First-principles data

DFT (PBEsol) run on AuMn (Pm-3m) (remark: not the ground state) finished: atomic volume = 15.7 A^3/atom
revPBE run on tin monosulfide, sheet finished: directionally averaged hole effective mass (harmonic mean) = 0.161 mₑ
SevenNet-l3i5 (machine-learned potential) run on H3Cu2O3Br (R-3m) finished: elastic stiffness coefficient c11 = 84.54 GPa, elastic stiffness coefficient c12 = 47.72 GPa, elastic stiffness coefficient c13 = 55.37 GPa, elastic stiffness coefficient c33 = 86.16 GPa, elastic stiffness coefficient c44 = -16.38 GPa
DFT (PBE) run on L12 VPd3 (remark: not the ground state; without LO-TO splitting) finished: highest phonon wavenumber at q = 0 (without LO–TO splitting) = 207 1/cm
SevenNet-l3i5 (machine-learned potential) run on RbSbRu2O6 (P4/mmm) finished: lowest zone-centre optic mode frequency (negative when imaginary) = -183.2 1/cm
rigid-ion Morse (force field) run on GeSi2O6 (C222), uniaxial strain ∥ [001]: +1.6% finished: total energy per atom referenced to zero strain = 1.052 meV per atom, stress along the uniaxial loading direction (positive for tension) = 1.453 GPa
PW91 run on La2NP (R-3m), (0001) in-plane biaxial strain of +1%, no out-of-plane cell relaxation (remark: doubtful) finished: near-Fermi-level density of states (DOS, window half-width ≈ 0.2 eV) = 0.107 states/eV per atom
DFT (PBEsol) run on beryllium hafnium titanium silicide (Be4HfTi3Si4) (P2/m) finished: minimum distance from Si to its nearest neighbors = 2.096 Å, largest Si–ligand distance in the first coordination shell = 2.137 Å
DFT (PBE) run on ZrTiV4Si12 (P2), +2.25% shear strain between [100] and [010] finished: near-Fermi-level density of states (DOS, window half-width ≈ 0.4 eV) = 0.367 states/eV per atom
DFT-LDA run on In2GaSb3Se9, sheet (remark: doubtful) finished: CBM depth below vacuum = 4.50 eV
DFT (PBE) run on GaAl2B2N5 (R3m) finished: directionally averaged hole effective mass (harmonic mean) = 0.666 mₑ, isotropic shear modulus μ (Hill approximation) = 102.6 GPa, Young's modulus E in the Hill approximation = 267.3 GPa, elastic stiffness coefficient c11 = 336.8 GPa, elastic stiffness coefficient c12 = 204.2 GPa
PBE+U run on bismuth manganese platinum oxide (BiMnPtO5) (P-1) finished: largest local magnetic moment (spin contribution) = 3.920 μ_B
DFT (PBEsol) run on lithium calcium germanate (I-42m), -0.5% isotropic strain within the (001) plane finished: lattice parameter a = 5.100 Å, c lattice constant = 6.613 Å, ρ = 3.679 g/cc, mean nearest-neighbour distance = 1.888 Å, minimum distance from O to its nearest neighbors = 1.771 Å, largest O–ligand distance in the first coordination shell = 1.952 Å [measured: unstrained Li2CaGeO4 (I-42m): a = 5.141, c = 6.595 Å (diffraction)]
PBE0 run on HfO2 (P42/nmc) finished: computed smallest direct gap = 7.178 eV [measured: HfO2 (monoclinic, P21/c): smallest direct gap 5.61 eV (powder, 300 K, diffuse reflectance)]
RPBE run on Ga2BP3 (Imm2), +3% isotropic strain within the (001) plane finished: computed smallest direct gap = 1.141 eV
DFT (PBEsol) run on epsilon-Ag3Sn (Pmmn) finished: atomic volume = 18.2 A^3/atom [measured: volume 18.49 Å³/atom (diffraction)]
PBE+U run on magnesium manganese tin oxide (MgMnSnO4) (Imma) finished: magnetic moment per atom = 0.00 μB per atom
DFT (PBEsol) run on molybdenum disulfide, sheet, biaxial strain ε∥ = +0.5% finished: computed electronic band gap = 1.73 eV
DFT (PBEsol) run on Bi4S3Te3, sheet, in-plane uniaxial ε = +3%, ⊥ shortest lattice translation finished: directionally averaged hole effective mass (harmonic mean) = 0.641 mₑ, total energy per atom referenced to zero strain = 4.152 meV per atom, σ2D (uniaxial, tensile positive) = 1.593 N/m
DFT (r2SCAN) run on lanthanum yttrium aluminum oxide (LaYAl2O6) (R32) finished: lowest zone-centre optic mode frequency (negative when imaginary) = -82.57 1/cm, direction-averaged optical dielectric constant = 4.163, static refractive index n(0) averaged over directions = 2.040, double refraction (ne − no) = -0.033
DFT (r2SCAN) run on Ba2ScTaO6 (Fm-3m), on the lattice of Ba2YTaO6 finished: computed electronic band gap = 3.44 eV [measured: unstrained Ba2ScTaO6 (Fm-3m): band gap 4.66 eV (powder, diffuse reflectance)]
PW91 run on LaTaO4 (Cmc21) (remark: doubtful: it includes the strain energy of another functional's geometry) finished: formation energy per atom = -3.35 eV/atom
DFT (r2SCAN) run on Ca2Mg4AsBi3 (P3m1) finished: lattice parameter a = 4.648 Å, c lattice constant = 15.13 Å, ρ = 5.160 g/cc, mean nearest-neighbour distance = 2.899 Å
DFT (PBEsol) run on perovskite barium stannate finished: isotropic shear modulus μ (Hill approximation) = 96.78 GPa, Young's modulus E in the Hill approximation = 238.8 GPa, elastic stiffness coefficient c11 = 280.1 GPa, elastic stiffness coefficient c12 = 84.19 GPa, elastic stiffness coefficient c44 = 96.00 GPa, Poisson's ratio (Voigt–Reuss–Hill average) = 0.234 [measured: shear modulus 99.9 GPa (cubic, ceramic), Young's modulus 244 GPa (cubic, ceramic, 298 K, about 95% dense), Poisson's ratio 0.22 (ceramic, 298 K, 95% dense, derived from measured E and G)]
PET-MAD-S 1.6 (machine-learned potential) run on kesterite-type CZTSe, +1.2% isotropic strain within the (001) plane finished: total energy per atom referenced to zero strain = 1.304 meV per atom, average in-plane stress (σxx + σyy)/2 (tensile > 0) = 0.744 GPa
DFT (PBEsol) run on hafnium silicate (P-6m2), (10-10) in-plane biaxial strain of +2%, no out-of-plane cell relaxation finished: lowest zone-centre optic mode frequency (negative when imaginary) = 42.54 1/cm, direction-averaged optical dielectric constant = 2.268, static refractive index n(0) averaged over directions = 1.506 [measured: unstrained HfSiO4 (phase not stated): electronic permittivity 3.8]
RPBE run on CdBeSSe (P3m1) finished: average electron effective mass = 0.16 mₑ
DFT (PBE) run on intermetallic Ba3V3Tl2 (P6_3/mmc) finished: lattice parameter a = 5.997 Å, c lattice constant = 16.43 Å
DFT-LDA run on sodium ferrite (R-3m) finished: atomic volume = 9.0 A^3/atom [measured: NaFeO2 (Pna21): volume 13.60 Å³/atom (diffraction)]
HSEsol run on lead selenide, sheet, biaxial strain ε∥ = +1.2% finished: CBM depth below vacuum = 3.27 eV
DFT (PBE) run on In2AlPSb2 (C2/m), at 4 GPa finished: largest In–ligand distance in the first coordination shell = 3.095 Å, volume strain εV = -9.809 %
PET-OMat-S (machine-learned potential) run on CdPbSSe (R3m) finished: lowest zone-centre optic mode frequency (negative when imaginary) = 24.61 1/cm